According to WC, Fe2CoGe (iron cobalt germanide) (No. 216) (+1% biaxial strain in the (110) plane) has a magnetic moment of 1.26 μ_B/atom. Experimentally, unstrained Fe2CoGe (F-43m) has a saturation moment per atom of 1.25 μB (polycrystal, 5 K, SQUID magnetometry at 5 T). At the TM level, HfTi4W5 intermetallic (No. 123) shows a calculated VBM–CBM gap of 0.00 eV. At the HSE level, La8Y2Sb2SeS3 (No. 12) shows an average volume per atom of 30.4 Å³ per atom. According to optB88-vdW, MgIr2Ga2 intermetallic (No. 127) has an average volume per atom of 15.5 Å³ per atom.